Simulation summary

Al3NP2 [P3m1, #156], -0.8% biaxial strain parallel to (11-20)
functional: r²SCAN
a-axis length: 3.593 Å
length of lattice vector c: 8.887 Å
theoretical density: 2.604 g/cm3
mean nearest-neighbour distance: 2.115 Å
smallest first-neighbour distance of nitrogen: 1.882 Å
longest center-to-vertex distance in the N coordination polyhedron: 2.155 Å

K2CuBr4 [P4/mmm, #123]
functional: GGA-PBEsol
remark: doubtful
a-axis length: 7.305 Å

kotulskite (palladium monotelluride)
functional: GGA-PBEsol
a-axis length: 4.160 Å
length of lattice vector c: 5.611 Å
theoretical density: 9.244 g/cm3
mean nearest-neighbour distance: 2.781 Å
measured: a = 4.135, c = 5.674 Å (NiAs type), density 9.18 g/cm³ (kotulskite, nickeline type)

carbon (C) [R-3m, #166], -1.5% biaxial strain parallel to (0001)
functional: rev-vdW-DF2
a-axis length: 2.428 Å
length of lattice vector c: 20.16 Å
theoretical density: 2.325 g/cm3
mean nearest-neighbour distance: 1.402 Å
smallest first-neighbour distance of carbon: 1.402 Å
longest center-to-vertex distance in the C coordination polyhedron: 1.402 Å
measured: unstrained C (phase not stated): density 3.5 g/cm³ (293 K, higher of two allotrope values)

Li2PdAl [F-43m, #216]
functional: GGA-PBEsol
a-axis length: 6.034 Å
theoretical density: 4.453 g/cm3
mean nearest-neighbour distance: 2.613 Å
measured: a = 6.033 Å (diffraction)

shandite-type Ni3Sn2S2, +0.75% biaxial strain parallel to (0001)
functional: GGA-PBEsol
a-axis length: 5.465 Å
length of lattice vector c: 12.96 Å
theoretical density: 7.096 g/cm3
mean nearest-neighbour distance: 2.316 Å
smallest first-neighbour distance of sulfur: 2.161 Å
longest center-to-vertex distance in the S coordination polyhedron: 2.161 Å
measured: unstrained Ni3Sn2S2 (R-3m): a = 5.459, c = 13.169 Å (diffraction); unstrained Ni3Sn2S2 (rhombohedral, R-3m): density 6.97 g/cm³ (calculated from X-ray cell)

MgAgSb [F-43m]
functional: GGA-PBEsol
a-axis length: 6.470 Å
theoretical density: 6.229 g/cm3
mean nearest-neighbour distance: 2.801 Å
mean separation ⟨d⟩ between antimony and its 4 closest neighbors: 2.801 Å

fcc copper, under 4.5 GPa
functional: GGA-PBEsol
a-axis length: 3.534 Å
theoretical density: 9.559 g/cm3
mean nearest-neighbour distance: 2.499 Å
smallest first-neighbour distance of copper: 2.499 Å
longest center-to-vertex distance in the Cu coordination polyhedron: 2.499 Å
relative volume variation: -2.482 %
measured: Cu (cubic, Fm-3m) at ambient pressure: a = 3.61 Å; Cu (fcc, Fm-3m) at ambient pressure: density 8.93 g/cm³

akimotoite (MgSiO3) [R-3], at 9 GPa
functional: GGA-PBEsol
a-axis length: 4.693 Å
length of lattice vector c: 13.34 Å
theoretical density: 3.932 g/cm3
mean nearest-neighbour distance: 1.796 Å
smallest first-neighbour distance of magnesium: 1.966 Å
longest center-to-vertex distance in the Mg coordination polyhedron: 2.127 Å
measured: MgSiO3 (ilmenite, R-3) at ambient pressure: a = 4.722, c = 13.56 Å (hexagonal setting, powder X-ray diffraction), density 3.807 g/cm³ (298 K)

half-Heusler HfPtGe [F-43m]
functional: GGA-PBEsol
a-axis length: 6.113 Å
theoretical density: 12.98 g/cm3
mean nearest-neighbour distance: 2.647 Å
smallest first-neighbour distance of platinum: 2.647 Å
longest center-to-vertex distance in the Pt coordination polyhedron: 2.647 Å

CdZnS2 [P-4m2, #115]
functional: GGA-PBEsol
a-axis length: 3.933 Å
length of lattice vector c: 5.656 Å
theoretical density: 4.592 g/cm3
mean nearest-neighbour distance: 2.382 Å
smallest first-neighbour distance of sulfur: 2.340 Å
longest center-to-vertex distance in the S coordination polyhedron: 2.510 Å

BeZnSe2 [R3m, #160], +1.5% biaxial strain parallel to (0001)
functional: GGA-PBEsol
a-axis length: 3.867 Å
length of lattice vector c: 18.60 Å
theoretical density: 4.805 g/cm3
mean nearest-neighbour distance: 2.289 Å
smallest first-neighbour distance of zinc: 2.408 Å
longest center-to-vertex distance in the Zn coordination polyhedron: 2.432 Å

lead difluoride (PbF2) [Fm-3m, #225]
functional: GGA-PBEsol
a-axis length: 5.893 Å
theoretical density: 7.959 g/cm3
mean nearest-neighbour distance: 2.552 Å
measured: a = 5.927 Å (β, fluorite type), density 7.763 g/cm³ (fluorite, single crystal, 291 K)

T2-MgAl2C2, under 8 GPa
functional: GGA-PBEsol
a-axis length: 3.329 Å
length of lattice vector c: 5.626 Å
theoretical density: 3.145 g/cm3
mean nearest-neighbour distance: 2.070 Å
smallest first-neighbour distance of magnesium: 2.434 Å
longest center-to-vertex distance in the Mg coordination polyhedron: 2.748 Å
measured: MgAl2C2 (P-3m1) at ambient pressure: a = 3.377, c = 5.807 Å (single crystal, single-crystal X-ray diffraction)

SnP [I4mm]
functional: GGA-PBEsol
a-axis length: 3.820 Å
length of lattice vector c: 5.936 Å
theoretical density: 5.739 g/cm3
mean nearest-neighbour distance: 2.612 Å
measured: a = 3.831, c = 5.963 Å, density 5.68 g/cm³ (GeP type, tetragonal, high-pressure phase quenched to ambient, powder X-ray diffraction)

In4P3Sb [I-42m, #121]
functional: GGA-PBEsol
a-axis length: 6.041 Å
length of lattice vector c: 12.04 Å
theoretical density: 5.094 g/cm3
mean nearest-neighbour distance: 2.581 Å